Al2BiLaO6 (space group R32, rhombohedral); SevenNet-l3i5 (machine-learned potential); volume 11.1 Å³ per atom
CrB4 (space group Immm), +2% biaxial strain in the (010) plane; PBEsol; volume 7.5 Å³ per atom; vs experimental value: unstrained CrB4 (Immm): volume 7.48 Å³/atom (293 K, diffraction)
C6Mn20Ni3 (space group R3m, rhombohedral); PBE; volume 9.7 Å³ per atom
Al2Cu9Ni (space group P-3m1, trigonal), at 2.5 gigapascals; EAM (force field); volume 12.7 Å³ per atom
NbS4W (space group P-6m2, hexagonal); GFN1-xTB (tight binding); volume 16.8 Å³ per atom
Co2NiSi6 (space group Cmcm); PBEsol; volume 12.7 Å³ per atom
Au (gold) (space group Fm-3m, cubic), at 8 gigapascals; EAM (force field); volume 16.2 Å³ per atom; vs experimental value: Au (Fm-3m) at ambient pressure: volume 16.96 Å³/atom (diffraction)
AgCrTe4Zr (space group P2/m, monoclinic); PBE; volume 28.4 Å³ per atom
CaCl4Hg (space group P-4m2, tetragonal); PBE+D3(BJ); volume 25.7 Å³ per atom
Fe4S3Te (space group P4mm, tetragonal); PBE+D3(BJ); volume 16.6 Å³ per atom
Ba2BiTaO6 (space group P4/mmm); SevenNet-0 (machine-learned potential); volume 16.3 Å³ per atom
TiZr (space group P-3m1, trigonal); EAM (force field); volume 20.6 Å³ per atom
δ-Pd2Al3 (space group P-3m1); r2SCAN; volume 15.9 Å³ per atom
SiSn (space group P63mc, hexagonal); r2SCAN; volume 27.2 Å³ per atom
HfO6Sr2Ti (space group Amm2, orthorhombic); MACE-MPA-0 (machine-learned potential); volume 13.4 Å³ per atom
RbAu (rubidium auride) (space group Pm-3m, cubic); PBEsol; volume 32.9 Å³ per atom; vs experimental value: volume 34.41 Å³/atom (293 K, diffraction)
Ba2O6PbZr (space group Fm-3m, cubic), ε_biax = +2% in the (111) plane; MACE-MPA-0 (machine-learned potential); volume 16.3 Å³ per atom
MoN2W (space group P-3m1, trigonal); PET-OMat-S (machine-learned potential); volume 10.1 Å³ per atom
monoclinic ZrO2 (space group P21/c); rigid-ion Morse (force field); volume 11.8 Å³ per atom; vs experimental value: volume 11.73 Å³/atom (298 K, diffraction)
Co4O7Rb2 (space group C2/m, monoclinic); PBE+U; volume 12.0 Å³ per atom
Cu5EuKPd5 (space group Cmm2, orthorhombic); PBEsol; volume 16.5 Å³ per atom
Pb3C2Ge (space group P21); PET-MAD-S 1.6 (machine-learned potential); volume 22.7 Å³ per atom
NaI (space group Fm-3m), -0.5% biaxial strain in the (111) plane; TPSS; volume 34.2 Å³ per atom; vs experimental value: unstrained NaI (Fm-3m): volume 33.90 Å³/atom (diffraction)
La3Ni5P (space group Imma, orthorhombic); PBE; volume 18.1 Å³ per atom